Ti9WGe6 in Amm2, neutral W_{Ti} center (site 4 of 4), 32-atom supercell, referenced to the pure elements by r²SCAN (remark: doubtful: it includes the strain energy of another functional's geometry) -> formation energy 1.69 eV
PdSeS(1 0 0) slab in Pca2_1, film thickness 5.8 Å by WC -> electron affinity 4.72 eV
Sb4SeTe5 in Cm by MACE-MPA-0 (machine-learned potential) -> bulk modulus 19 GPa
AgTlSe in Pnma by PBE -> lattice constant a 8.471 Å, lattice constant b 4.695 Å, lattice constant c 7.661 Å; vs expt.: a = 7.476, b = 4.638, c = 8.69 Å (diffraction, on the paper's own axes)
B1 indium nitride by PBEsol (remark: doubtful) -> density of states within about 0.2 eV of the Fermi level 0.009 states/eV per atom
wolframite-type manganese molybdate(0 0 1) slab, film thickness 9.9 Å by PBE (remark: not the ground state) -> mean distance to the nearest neighbour 1.840 Å, distance between the film's outermost nuclei 9.679 Å, shortest distance between two atoms 1.778 Å
InGa2AlSb4 in Pm, Sn_{In} center, 1/4 substitution by PBE -> lattice constant a 7.325 Å, lattice constant b 4.481 Å, lattice constant c 7.765 Å, mean distance from the doped site to its 4 nearest neighbours 2.873 Å, change in volume per atom 0.613 %
Ag2NiSn(1 0 0) slab in P4/nmm, film thickness 8.4 Å by PBEsol -> mean distance to the nearest neighbour 2.631 Å, distance between the film's outermost nuclei 6.739 Å, shortest distance between two atoms 2.505 Å
Nb2W2S3Se4Te in Cm by MACE-MPA-0 (machine-learned potential) (remark: doubtful: it includes the strain energy of another functional's geometry) -> formation energy -0.73 eV/atom
TaWO4 in Cmmm, neutral V_{W} center, 24-atom supercell, referenced to the pure elements by LAK (remark: doubtful: it includes the strain energy of another functional's geometry) -> formation energy -0.46 eV
ordered Zr0.5Ti0.5Si2 in F222, neutral V_{Si} center (next to 9 Si, 2 Ti and 3 Zr), 36-atom host supercell by PBE -> mean outward shift of the defect site's first shell of neighbours -0.012 Å, largest shift of a host atom 0.090 Å
CdZnSiO4 in Imma by PBE+D3 -> hole mass (harmonic mean over directions) 1.078 m_e
InGaScAlO6 in Cm by MACE-MPA-0 (machine-learned potential) (remark: doubtful: the cell and its end members may not have kept one structure) -> energy of mixing from InGaAl2O6 and InGaSc2O6 in the Cm structure 66.70 meV/atom
LiCa2Mg2B3N6 in Fmmm by PET-OMat-S (machine-learned potential) -> shear modulus (Hill average) 30.40 GPa, Young's modulus (Hill average) 82.12 GPa, highest zone-centre vibration of the computed cell 1788 cm⁻¹, Poisson's ratio (Hill average) 0.351, longitudinal speed of sound in a polycrystal 7.133 km/s, transverse speed of sound in a polycrystal 3.421 km/s
platinum disulfide in P-3m1, two-dimensional crystal, 2L by PBE+D3(BJ) -> cleavage energy 0.61 J/m2
willemite-II silicon nitride, Se_{N} center, 1/16 substitution by PBE -> calculated widest gap near the Fermi level 2.167 eV, calculated gap between filled and empty levels 0.000 eV; vs expt.: undoped Si3N4 (amorphous): band gap = 5.0 eV (298 K)
SiWO4 in P-4m2 by RPBE -> density of states within about 0.4 eV of the Fermi level 0.383 states/eV per atom
antifluorite sodium sulfide(1 1 1) slab, film thickness 15.1 Å by HSE03 -> ionization energy 4.56 eV
fluorite-type cobalt disilicide(1 1 1) slab in Fm-3m, film thickness 9.3 Å by PBE -> density of states within about 0.2 eV of the Fermi level 0.691 states/eV per atom
beta-lithium aluminide, Cu_{Li} center, 1/16 substitution by PBE -> substitution energy 0.37 eV
hafnium oxide(1 0 0) slab in Pca2_1, film thickness 7.8 Å by PBEsol (remark: doubtful: the cells may differ in a second way, such as a distortion that only some of them made, so their differences needn't come from the stated change) -> surface energy 1.53 J/m2
calcium disilicide, (11-20) thin film, ca. 10 Å thick, outermost calcium exchanged for barium by PBE -> density of states within about 0.2 eV of the Fermi level 0.235 states/eV per atom
NbW2CN2(11-20) slab in P-6m2, film thickness 8.7 Å by PBE -> work function 4.56 eV
Ru2CoCuAl8 in P4/mmm, Fe_{Ru} center (next to 8 Al and 2 Co), 1/8 substitution by PBEsol (remark: doubtful: it includes the strain energy of another functional's geometry) -> substitution energy 0.36 eV